Calculated properties

SG4 run on LiZrNiIn (P-43m) finished: atomic volume = 16.3 A^3/atom
rMS-RPBEl run on Au1 In2 Ti3 (P4/mmm, no. 123), biaxial ε∥ = -3%, (001) plane (remark: doubtful) finished: energy difference ΔE with respect to the unstrained lattice = 17.07 meV atom⁻¹
PET-MAD-S 1.6 (machine-learned potential) run on Au2 Nb1 (P6/mmm, no. 191), biaxial ε∥ = -3%, (11-20) plane finished: atomic volume = 16.6 A^3/atom; vs measured: unstrained Au2 Nb1 (P6/mmm): volume = 16.69 Å³/atom (diffraction)
MS-PBEl run on manganese monotelluride (F-43m, no. 216), +1.5% biaxial strain parallel to (111), zero out-of-plane strain finished: magnetic moment = 2.50 μB/atom